formula, space group, case, method, remark, result, expt.
Sr2CuTl2O6, "Cmce, orthorhombic", -, PBEsol, -, formation energy from the elements -1.55 eV per atom, -
Mg2SnSe3, "P-3m1, trigonal", -, r2SCAN, -, formation energy from the elements -1.06 eV per atom, -
NbSn2S6, "P-3m1, trigonal", under an applied pressure of 3 GPa, LDA (VWN), -, computed band-gap energy 0.00 eV, -
wurtzite InN, P63mc, -, GFN1-xTB (tight binding), -, volume 17.4 Å3/atom, volume = 15.39 Å³/atom (diffraction)
MgCdZn2O4, P3m1, -, PBEsol, doubtful: it includes the strain energy of another functional's geometry, formation energy from the elements -1.64 eV per atom, -
HfWMo2N4, "P3m1, trigonal", under an applied pressure of 10 GPa, r2SCAN, -, volume 10.1 Å3/atom, -
YbScSi2, Amm2, -, PBE, -, volume 20.5 Å3/atom, -
ZrSn4S10, "P-3m1, trigonal", -1.6% isotropic strain within the (0001) plane, PBE+D3(BJ), -, relative change in the (0001) interplanar spacing 1.180 %, -
Pb2SSe, Pmmn, at 1.5 GPa, r²SCAN+rVV10+SOC, -, volume 26.7 Å3/atom, -
Si3N2O3, Cmc21, on the lattice of Ge3N2O3, LDA, -, me* 0.60 m_0, -
HfGeTi2O8, "Pmm2, orthorhombic", -, r²SCAN0, -, computed band-gap energy 5.00 eV, -
berlinite (AlPO4), P3121, -, LAK, doubtful: it includes the strain energy of another functional's geometry, formation energy from the elements -2.94 eV per atom, "formation enthalpy = -1733 kJ/mol (hexagonal, 298 K)"